- SnPbCs<sub>2</sub> [C2/c]: r²SCAN atomic volume 50.3 Å^3/atom
- SrSi<sub>2</sub> [R-3m]: r²SCAN atomic volume 24.9 Å^3/atom [experiment: SrSi2 (P4332): volume 23.04 Å³/atom (diffraction)]